DFT results

Calculations on Li2SnAs2 (I-42d) with DFT (r2SCAN) yield a mean atomic volume of 23.1 A^3/atom.

With r²SCAN+rVV10, we obtain for ordered CsI1.5Br0.5 (C2/m) a mean atomic volume of 43.6 A^3/atom.

Calculations on LiSrN (P42/mmc) with DFT (r2SCAN) yield a mean atomic volume of 18.2 A^3/atom.

With hybrid DFT (HSE06), we obtain for NaAgSe (Cmcm) a mean atomic volume of 23.8 A^3/atom.

With DFT (r2SCAN), we obtain for Li2ZnSi (F-43m) a mean atomic volume of 13.6 A^3/atom. In the lab, Li2ZnSi (P-3m1) shows a volume of 16.06 Å³/atom (diffraction).

Calculations on Ca3Pd2H7 (I4/mmm) with DFT-PBEsol yield a mean atomic volume of 11.3 A^3/atom.

Calculations on LuHI (R-3m) with r²SCAN+rVV10 yield a mean atomic volume of 21.6 A^3/atom.

With DFT (r2SCAN), we obtain for BaAuGe (P213) a mean atomic volume of 27.9 A^3/atom.

With DFT (r2SCAN), we obtain for Be(OH)F (Pmn21) a mean atomic volume of 7.8 A^3/atom.

Calculations on SrIrAl3 (I4mm) with DFT (r2SCAN) yield a mean atomic volume of 20.6 A^3/atom.

Calculations on FrGeCl3 (Cmc21) with r²SCAN+rVV10 yield a mean atomic volume of 31.4 A^3/atom.

Calculations on NbBe (Cmcm) with DFT (r2SCAN) yield a mean atomic volume of 13.3 A^3/atom.

With r²SCAN+rVV10, we obtain for LuPo (Fm-3m) a mean atomic volume of 29.4 A^3/atom. In the lab, it shows a volume of 29.20 Å³/atom (diffraction).

With DFT (r2SCAN), we obtain for zinc-blende PdH a mean atomic volume of 9.4 A^3/atom. In the lab, PdH (Fm-3m) shows a volume of 8.52 Å³/atom (diffraction).

Calculations on Li3Ba2F7 (P-421m) with DFT (r2SCAN) yield a mean atomic volume of 15.1 A^3/atom.

Calculations on Ni4PtGaAs (P4/mmm) with DFT-PBEsol yield a mean atomic volume of 12.6 A^3/atom.